First-principles data

| crystal | symmetry | system | method | formation energy [eV/atom] | experimental value |
|---|---|---|---|---|---|
| OsIn₇As₈S₃₂ | #5 | - | DFT-r2SCAN | -0.26 | - |
| ZnIn2PbP4 | I-42m | - | DFT-r2SCAN | -0.22 | - |
| Ba3CeCr2O9 | P-3m1 | - | DFT-r2SCAN | -2.87 | - |
| LaHfSbO6 | P312 | - | r²SCAN+rVV10 | -3.00 | - |
| Os₃Te₈ | #148 | - | DFT-r2SCAN | -0.03 | - |
| Ga₂LiAsSe₂ | #119 | - | r²SCAN+rVV10 | -0.82 | - |
| Ru₃NiP₂ | #26 | - | DFT-r2SCAN | -0.41 | - |
| In₂K₂Sb₃ | #14 | - | r²SCAN+rVV10 | -0.48 | - |
| GaHf₃N | #63 | - | DFT-r2SCAN | -1.15 | - |
| Sr3HgGa8(SeO3)16 | P1 | - | HSEsol | -1.37 | - |
| In₃PtK | #107 | - | r²SCAN+rVV10 | -0.35 | - |
| PdAgO₂ | #47 | - | DFT-r2SCAN | -0.41 | - |
| chalcopyrite CuTlS₂ | #122 | - | r²SCAN+rVV10 | -0.32 | formation enthalpy -93.59 kJ/mol, or -0.2425 eV/atom (298 K, EMF with Cu4RbCl3I2 solid electrolyte) |
| Li4As2O7 | P-1 | - | DFT-r2SCAN | -1.94 | - |
| SnBeAg₂Te₄ | #82 | - | r²SCAN+rVV10 | -0.21 | - |
| Lu2PtSi2 | C2/m | - | DFT-r2SCAN | -1.09 | - |
| Cu₁₆Ca₁₅SrO₃₂ | #139 | - | r²SCAN+U | -2.04 | - |
| MgZn | Pmma | - | DFT-r2SCAN | -0.08 | MgZn (phase not stated): formation enthalpy -17.6 kJ/mol |
| W10O29 | P2/m | - | r²SCAN+U | -2.18 | formation enthalpy -16200 kJ/mol for W20O58 (monoclinic) |
| Mo16Ni31Ir | Fmm2 | - | DFT-r2SCAN | -0.05 | - |
| NbWS4 | Pmmn | - | r²SCAN+D4 | -1.06 | - |
| MgAg₃La₃Ca₂F₁₈ | #1 | without spin polarization | PBE0 | -3.46 | - |
| NbHfC | #31 | - | DFT-PBEsol | -0.59 | - |
| Sr₃Zr₄GeAs₈O₃₂ | #8 | - | r²SCANh | -2.26 | - |